DFT results

With vdW-DF-cx, we obtain for a (100) slab of orthorhombic La3AuAg3 [Imm2] (t_film = 9.3 Å) (remark: doubtful: it includes the strain energy of another functional's geometry) a specific surface energy of 1.2 J m⁻².

With DFT (r2SCAN), we obtain for tetragonal ordered ZrSiTe0.5Se0.5 [P4mm] a cell parameter a of 3.632 angstrom and a lattice parameter c of 9.508 angstrom.

Calculations on Ni3AlTe4 [I-42m] with PET-OMat-S (machine-learned potential) yield a compression modulus of 63 GPa.

Calculations on a neutral missing O atom (VO) in cubic AmO2 [Fm-3m] (calculated in a cell of 24 atoms) with DFT-PBEsol (remark: doubtful) yield a density of states N(E) averaged over approximately EF ± 0.4 eV of 0.978 states/eV per atom and a spin polarisation near the Fermi level of 100 %.

Calculations on monoclinic LiH2N [C2/c] with r2SCAN+D3(BJ) yield a cell volume per atom of 8 Å^3/atom. Experiment gives LiH2N (I-4) a volume of 8.13 Å³/atom (diffraction).

Calculations on the (001) surface of ZrNiSi [I4/mmm] (6.5 Å film) with rMS-RPBEl yield a specific surface energy of 2.0 J m⁻².

With DFT (LDA), we obtain for a substitutional Se impurity at the As site (SeAs) (site 3 of 6) in trigonal GaBAs2 [P3m1] (1 of 24 replaced) (remark: doubtful: the moment doesn't fit the electron count, so bands are partly filled on this k-mesh) a total magnetic moment per cell of 0.549 μB and a maximum local spin moment of 0.032 μB.

Calculations on a neutral Ni-on-Y antisite in YNiCuZn [R3m] (32-atom cell) with hybrid DFT (HSE06) yield a density of states N(E) averaged over approximately EF ± 0.4 eV of 0.432 states/eV per atom.

With HSEsol, we obtain for a (001) slab of tetragonal Zr8Au [I4/mmm] (t_film = 8.4 Å) a density of states N(E) averaged over approximately EF ± 0.2 eV of 0.628 states/eV per atom.

Calculations on Hf4Ir3Cu [I4/mmm] with r2SCAN-L yield a formation energy of -0.8 eV per atom.

Calculations on a (110) slab of orthorhombic ordered Hf1.5Zr0.5Co [Pmc21] (t_film = 3.8 Å) with DFT-PBEsol yield a specific surface energy of 2.3 J m⁻².

With hybrid DFT (HSE06), we obtain for a neutral Nb-on-V antisite in NbV2Ga2 [P4/mbm] (30-atom cell) a density of states N(E) averaged over approximately EF ± 0.4 eV of 0.391 states/eV per atom.